compound  space group  case  functional  remark  result  experiment
orthorhombic Mg$_{3}$Zn$_{4}$S$_{3}$Se$_{4}$  Imm2  -3% biaxial strain in the (001) plane  vdW-DF-cx  -  hole eff. mass (directional harmonic avg.) 0.435 m0; ΔE vs. the undeformed cell 8.858 meV atom⁻¹; mean in-plane normal stress in the tension-positive convention -2.045 GPa  -
Sc3InO6  Pc  -  r2SCAN  doubtful: it includes the strain energy of another functional's geometry  ΔE$_{f}$ -3.32 eV per atom  -
rhombohedral Pb$_{2}$ZrNbO$_{6}$  R3m  -  MACE-MPA-0 (machine-learned potential)  -  minimum optical phonon frequency ω$_{min}$ at the Γ point (imaginary modes negative) 41.73 1/cm  -
trigonal SnSi$_{3}$  P3m1  +2.4% uniaxial strain along [1-100]  LDA  -  minimum optical phonon frequency ω$_{min}$ at the Γ point (imaginary modes negative) 70.62 1/cm  -
Ga2Al3P3As2  R3m  +0.75% uniaxial strain along [0001]  PBE  -  ΔE vs. the undeformed cell 0.498 meV atom⁻¹; axial stress under uniaxial loading (tensile positive) 1.021 GPa  -
Al  Fm-3m  +1% uniaxial strain along [111]  PBEsol  -  mean atomic volume 16.2 Å3/atom  unstrained Al (Fm-3m): volume 16.60 Å³/atom (diffraction)
monoclinic W$_{3}$MoSi$_{8}$  P2/m  +2.4% uniaxial strain along [001]  PBEsol  -  mean atomic volume 13.6 Å3/atom  -
Ba4Ta2O9  P63/m  -2.4% biaxial strain in the (0001) plane  PET-OMAD-S (machine-learned potential)  without LO-TO splitting  highest-frequency Γ mode without LO–TO splitting 801 1/cm  -